| crystal | symmetry | system | method | result | expt. |
|---|---|---|---|---|---|
| AlGa₄N₃P₂ | C2 | - | r2SCAN | lattice parameter a 10.80 angstrom; b 4.882 angstrom; c-axis lattice parameter 7.630 angstrom | - |
| LaRu2GeSi | I4mm | (100) surface, 4.2 Å film | PBEsol | E_surf 2.0 J/m2 | - |
| P₂SrZn₂ | I4/mmm | - | TM | theoretical lowest direct band-gap energy E_dir 0.695 eV | P2SrZn2 (P-3m1): smallest direct gap = 1.89 eV (powder, diffuse reflectance) |
| InMgPt₂ | I4/mmm | - | r2SCAN | E_f -0.7 eV per atom | - |